DFT results

With DFT-r2SCAN, we obtain for magnesium boronitride (P4/mmm) (remark: without LO-TO splitting) a top zone-centre optical mode of 1778 1/cm.

Calculations on LaAlTe2 (Pm) (-3.6% uniaxial strain along [001]) with DFT (LDA) (remark: without LO-TO splitting) yield a top zone-centre optical mode of 298 1/cm.

Calculations on CuHg2InTe4 (I-42m) with DFT-PBEsol (remark: without LO-TO splitting) yield a top zone-centre optical mode of 169 1/cm.

Calculations on CsBrCl2 (R-3m) with DFT-HSE06 (remark: without LO-TO splitting) yield a top zone-centre optical mode of 279 1/cm.

With DFT-r2SCAN, we obtain for Ba2Ca2SiGeO8 (Pm) (remark: without LO-TO splitting) a top zone-centre optical mode of 923 1/cm.

With DFT-PBEsol, we obtain for B2GaAl2N5 (I-4m2) (remark: without LO-TO splitting) a top zone-centre optical mode of 1039 1/cm.

Calculations on tetragonal Rh2CoSb with DFT-r2SCAN (remark: without LO-TO splitting) yield a top zone-centre optical mode of 225 1/cm.

With DFT-HSE06, we obtain for BaAsO3 (R3m) (remark: without LO-TO splitting) a top zone-centre optical mode of 845 1/cm.

Calculations on TiMoS3Se (P3m1) with r²SCAN+D3(BJ) (remark: without LO-TO splitting) yield a top zone-centre optical mode of 428 1/cm.

When CdP2 (P43212) is measured, the highest zone-centre phonon is 465.7 cm⁻¹ (single crystal, infrared reflectance). With DFT-PBEsol, we obtain for cadmium diphosphide (Pna2_1) (remark: without LO-TO splitting) a top zone-centre optical mode of 460 1/cm.

Calculations on Cd2Zn3S2Se3 (R3m) with DFT-r2SCAN (remark: without LO-TO splitting) yield a top zone-centre optical mode of 324 1/cm.

Calculations on KRhSe2 (R3m) with DFT-HSE06 (remark: without LO-TO splitting) yield a top zone-centre optical mode of 248 1/cm.

Calculations on SrBi2In2O7 (R32) with DFT-PBEsol (remark: without LO-TO splitting) yield a top zone-centre optical mode of 746 1/cm.

With DFT-PBEsol, we obtain for InAlB2N4 (Pm) (remark: without LO-TO splitting) a top zone-centre optical mode of 1070 1/cm.

Calculations on Cs2Li4AsSb (Pmm2) with PBEsol+D3(BJ)+SOC (remark: without LO-TO splitting) yield a top zone-centre optical mode of 455 1/cm.

With DFT-PBEsol, we obtain for CsLuO2 (R-3m) (remark: without LO-TO splitting) a top zone-centre optical mode of 473 1/cm.